Calculated properties

When beta-B2O3 in Cmc2_1 is calculated with r2SCAN+rVV10 (remark: without LO-TO splitting), the highest Γ-point phonon frequency is 1257 cm-1.
When rhombohedral Bi2 Pb1 Po2 Te2 in R-3m is calculated with r2SCAN+rVV10 (remark: without LO-TO splitting), the highest Γ-point phonon frequency is 134 cm-1.
When orthorhombic lead iodide PbI2 in Pnma is calculated with r2SCAN+rVV10 (remark: without LO-TO splitting), the highest Γ-point phonon frequency is 105 cm-1. When PbI2 (layered hexagonal, P-3m1) is measured, the highest zone-centre phonon is 94.1 cm⁻¹ (film, 300 K, Raman).
We ran r²SCAN on triclinic ordered Na0.5Li0.5CuO2 in P-1 (remark: without LO-TO splitting) and found that its highest Γ-point phonon frequency is 676 cm-1.
We ran r2SCAN+rVV10 on monoclinic F1 Li1 O3 S1 in C2/m (remark: without LO-TO splitting) and found that its highest Γ-point phonon frequency is 1338 cm-1.
When monoclinic Na1 O2 Sb1 in C2/c is calculated with r²SCAN (remark: without LO-TO splitting), the highest Γ-point phonon frequency is 605 cm-1.
When triclinic C4 Ca1 N4 Se4 Zn1 in P-1 is calculated with r²SCAN (remark: without LO-TO splitting), the highest Γ-point phonon frequency is 2166 cm-1.
We ran r2SCAN+rVV10 on orthorhombic potassium nickel selenide K2NiSe2 in Immm (remark: without LO-TO splitting) and found that its highest Γ-point phonon frequency is 280 cm-1.
We ran r²SCAN on Er3CuSiS7 in P63 (remark: without LO-TO splitting) and found that its highest Γ-point phonon frequency is 559 cm-1.
When CsHfIO6 in Imma is calculated with r2SCAN+rVV10 (remark: without LO-TO splitting), the highest Γ-point phonon frequency is 866 cm-1.
When monoclinic Au1 Cu1 H2 Se2 in P2/c is calculated with r2SCAN+D4 (remark: without LO-TO splitting), the highest Γ-point phonon frequency is 1894 cm-1.
We ran r²SCAN on Na2CO3 in Pmmn (remark: without LO-TO splitting) and found that its highest Γ-point phonon frequency is 1571 cm-1. In experiments on Na2CO3 (C2/m), the highest zone-centre phonon is 1425 cm⁻¹ (film, 80 K, infrared absorption).
When α-PbF2 in Pnma is calculated with r²SCAN (remark: without LO-TO splitting), the highest Γ-point phonon frequency is 357 cm-1. When PbF2 (Fm-3m) is measured, the highest zone-centre phonon is 257 cm⁻¹ (300 K, Raman scattering).
We ran r²SCAN on rhombohedral ordered K0.5Na0.5BO2 in R32 (remark: without LO-TO splitting) and found that its highest Γ-point phonon frequency is 1574 cm-1.
When NaLiZnTe2 in I-4m2 is calculated with r2SCAN+rVV10 (remark: without LO-TO splitting), the highest Γ-point phonon frequency is 354 cm-1.
When hexagonal calcium lead fluoride CaPb2F6 in P-62m is calculated with r²SCAN (remark: without LO-TO splitting), the highest Γ-point phonon frequency is 390 cm-1.
When monoclinic rubidium thallium titanium oxide RbTlTi2O5 in Cm is calculated with r²SCAN (remark: without LO-TO splitting), the highest Γ-point phonon frequency is 861 cm-1.
We ran r2SCAN+rVV10 on tetragonal sodium tin fluoride Na2SnF6 in P4_2/mnm (remark: without LO-TO splitting) and found that its highest Γ-point phonon frequency is 605 cm-1.
When triclinic Mg2B2O5 is calculated with r2SCAN+rVV10 (remark: without LO-TO splitting), the highest Γ-point phonon frequency is 1500 cm-1.
We ran r²SCAN on Na3Sm2(BO3)3 in Ima2 (remark: without LO-TO splitting) and found that its highest Γ-point phonon frequency is 1380 cm-1.
We ran GGA-PBEsol on monoclinic copper cobalt rhodium oxide Cu2CoRhO4 in C2/m (remark: without LO-TO splitting) and found that its highest Γ-point phonon frequency is 684 cm-1.
We ran r2SCAN+rVV10 on rhombohedral As1 F6 K1 in R-3 (remark: without LO-TO splitting) and found that its highest Γ-point phonon frequency is 681 cm-1. Experimentally, As1 F6 K1 (R-3) has a highest zone-centre phonon of 703 cm⁻¹ (powder, infrared absorption).
We ran r2SCAN+rVV10 on CsBiHgSe3 in Cmcm (remark: without LO-TO splitting) and found that its highest Γ-point phonon frequency is 181 cm-1.
When orthorhombic thorium selenide Th2Se5 in Pbcn is calculated with r²SCAN (remark: without LO-TO splitting), the highest Γ-point phonon frequency is 228 cm-1.